DFT results

According to PBE, MoZr2HfO8 (No. 115) has a calculated E_g of 0.43 eV.

At the PBE+D3(BJ) level, GaInNAs (No. 160) shows a V/N of 19.1 Å3/atom.

At the PBEsol level, calcium thioaluminate (CaAl2S4) (No. 227) shows a volumetric mass density of 2.548 g cm⁻³, a mean NN distance of 2.476 Å, an a of 10.50 Å and a mean bond length between the Ca site and its 4 nearest neighbours of 2.592 Å.

At the LDA level, AlGa5P5As (No. 8) (P = 1.5 GPa) shows a calculated direct band gap of 0.899 eV.

According to r2SCAN, Hf2SnBaO6 (No. 123) has an average electron effective mass of 0.79 mₑ.

According to PBEsol, W2Ta3C5 (No. 12) (-3% equibiaxial strain in (001)) has a longest Ta bond length in the first coordination shell of 2.222 Å and a (001) out-of-plane strain of 2.144 %.

In experiments on SnNi3 (P63/mmc), the band gap is 0 eV (metallic, no gap). At the PW91 level, high-temperature cubic SnNi3 shows a calculated E_g of 0.00 eV.

According to PET-MAD-S 1.6 (machine-learned potential), Au4MgS6 (No. 166) has a V/N of 26.2 Å3/atom.

According to PBEsol+D3(BJ), Rb5PBr2 (No. 123) has a m_h* (harmonic average over directions) of 1.940 mₑ.

According to rev-vdW-DF2, Ta2ZrSi2Ge (No. 65) (P = 15 GPa) has a near-Fermi-level density of states (DOS, window half-width ≈ 0.2 eV) of 0.436 states/eV per atom.

According to PBEsol, Sr2HfTiO6 (Pmm2) (+2.4% biaxial strain in the (001) plane) has a V/N of 13.3 Å3/atom.

According to PBE, Li2GeTeO6 (No. 146) (lattice fixed to that of Li2ZrTeO6) (remark: doubtful) has an average electronic part of the relative permittivity of 5.476 and an isotropically averaged refractive index n(λ → ∞) of 2.340.

According to PBE, barium manganese arsenide (BaMn2As2) (No. 139) (AFM stacking of FM (110) layers) has a volumetric mass density of 5.790 g cm⁻³ and a mean NN distance of 2.702 Å.

According to r2SCAN, LaSc3N4 (Cmmm) has a calculated E_g of 0.24 eV.

According to PBE, AlInAsSb (No. 160) (lattice fixed to that of InAlPSb) has a mean NN distance of 2.591 Å and a mean bond length between the As site and its 4 nearest neighbours of 2.570 Å.

At the LDA level, SnTiBa2O6 (No. 123) (ε_biax = +1% in the (001) plane, all other strains zero) shows a calculated direct band gap of 1.999 eV.

According to PBEsol, In3P2Sb (No. 119) (P = 3 GPa) has a relative volume change of -4.685 %.

Experimentally, SiC (R3m) has a volume of 10.33 Å³/atom (diffraction). According to GFN1-xTB (tight binding), silicon carbide (SiC) (No. 44) has a V/N of 11.5 Å3/atom.

In experiments on unstrained SiO2 (P6222), the volume is 13.23 Å³/atom (diffraction). According to PBEsol, high quartz (silica) (uniaxial [1-100] strain of -2.4%) has a V/N of 13.7 Å3/atom.

According to PBEsol, tetragonal rutile tin dioxide (uniaxial [100] strain of -1%) has a m_h* (harmonic average over directions) of 1.473 mₑ, a strain energy per atom of 0.477 meV atom⁻¹ and an axial stress under uniaxial loading (tensile positive) of -0.999 GPa.

According to PBE, L10 PdPt (ε_biax = +1.5% in the (001) plane, all other strains zero) has a near-Fermi-level density of states (DOS, window half-width ≈ 0.2 eV) of 1.964 states/eV per atom, an average v_F of 3.100 10⁵ m/s, a strain energy per atom of 9.406 meV atom⁻¹ and an average in-plane normal stress (+ tensile, − compressive) of 6.137 GPa.

According to PBE, Sn5Ge7 (No. 143) (sheared by +2.4% between the [0001] and [11-20] axes) has a near-Fermi-level density of states (DOS, window half-width ≈ 0.4 eV) of 0.123 states/eV per atom, a strain energy per atom of 1.324 meV atom⁻¹ and a shear component of the stress tensor of 0.608 GPa.

At the r2SCAN level, Ga3W2 (No. 83) shows a ΔE_f of 0.26 eV atom⁻¹.

Experiment gives unstrained TiN (Fm-3m) a volume of 9.49 Å³/atom (diffraction). According to PBE, rock-salt TiN (Fm-3m) (+3% biaxial strain in the (001) plane) has a V/N of 10.0 Å3/atom.

At the PBE level, Bi2YGd (No. 166) (lattice fixed to that of GdYSb2) shows a calculated E_g of 0.00 eV.

At the MACE-MPA-0 (machine-learned potential) level, ZrHfSi2O8 (No. 119) shows a V/N of 11.2 Å3/atom.

Measurements on InAs (F-43m) find a volume of 27.79 Å³/atom (diffraction). According to PET-OMat-S (machine-learned potential), indium arsenide (InAs) (No. 205) has a V/N of 27.0 Å3/atom.

At the PBE+D3(BJ) level, BiSbSTe2 (R3m) shows a V/N of 29.6 Å3/atom.

At the r²SCAN+rVV10 level, W2MoCrN4 (P-3m1) (-2% uniaxial strain along [0001]) (remark: doubtful: the average over energy may be far from the value at the Fermi level itself, and can even change the other way) shows a near-Fermi-level density of states (DOS, window half-width ≈ 0.2 eV) of 0.429 states/eV per atom.

At the PET-OMat-S (machine-learned potential) level, Mg4CaBaSb4 (No. 10) shows a lowest ω_opt(Γ) (< 0 if imaginary) of 61.13 1/cm.

In the lab, unstrained NbAs (I41md) shows a volume of 17.39 Å³/atom (diffraction). According to PBE, NbAs (I41md) (-1.5% biaxial strain in the (100) plane) has a V/N of 17.4 Å3/atom.

At the PBE level, MgSb2O6 (P42/mnm) (+3% biaxial strain in the (001) plane, other dimensions held) shows a mean NN distance of 2.033 Å, a shortest center-to-vertex distance in the Sb coordination polyhedron of 2.018 Å and a longest Sb bond length in the first coordination shell of 2.084 Å.